First-principles data

Q: What does PBE+D3(BJ) give for HfTiS2Se2 (Pm, no. 6)?
A: The volume is 21.1 Å³ per atom.

Q: What does PET-MAD-S 1.6 (machine-learned potential) give for Th2Cu (I4/mcm, no. 140)?
A: The volume is 25.6 Å³ per atom.
When it is measured, the volume is 26.00 Å³/atom (diffraction).

Q: What does DFT-PBEsol give for Ca2Cd6SiGe (P4mm, no. 99)?
A: The volume is 22.7 Å³ per atom.

Task: estimate the PBE+D3(BJ) result for Te7Se5 (P1, no. 1).
Answer: volume 28.8 Å³ per atom

Q: What does PET-OMAD-S+D3(BJ) (machine-learned potential) give for Cd2AsI (P3m1, no. 156)?
A: The volume is 31.1 Å³ per atom.

Task: estimate the DFT-PBE result for SnPbSTe (Cm, no. 8).
Answer: volume 29.9 Å³ per atom

Task: estimate the CHGNet 0.3.0 (machine-learned potential) result for ilmenite NiTiO3 (R-3).
Answer: volume 10.4 Å³ per atom
When NiTiO3 (R-3) is measured, the volume is 10.08 Å³/atom (diffraction).

Task: estimate the DFT (LDA) result for Al2In2P2AsSb (Pm, no. 6).
Answer: volume 24.9 Å³ per atom

Task: estimate the MACE-MPA-0 (machine-learned potential) result for Si2CGe (Pmn21) (remark: doubtful: it relaxed to a cell whose proportions differ from the given one's by over 8%).
Answer: volume 14.7 Å³ per atom

Q: What does PET-OMat-S (machine-learned potential) give for SnPbSi4C3Ge3 (Cm, no. 8)?
A: The volume is 17.8 Å³ per atom.

Q: What does DFT-PBEsol give for zinc-blende GaSb (F-43m)?
A: The volume is 28.6 Å³ per atom.

Q: What does PET-MAD-S 1.6 (machine-learned potential) give for Sr3Sc2S6 (I4/mmm, no. 139)?
A: The volume is 25.7 Å³ per atom.

Q: What does DFT-PBE give for Sn4C3Ge (P3m1, no. 156)?
A: The volume is 19.3 Å³ per atom.

Q: What does DFT-PBE give for NbAs (I41md, no. 109)?
A: The volume is 17.7 Å³ per atom.
Experiment gives NbAs (I41md) a volume of 17.39 Å³/atom (diffraction).

Task: estimate the DFT-PBEsol result for SrPd2As2 (I4/mmm, no. 139).
Answer: volume 19.5 Å³ per atom

Q: What does rigid-ion Morse (force field) give for Ca2TiSnO6 (P4/mmm, no. 123)?
A: The volume is 12.2 Å³ per atom.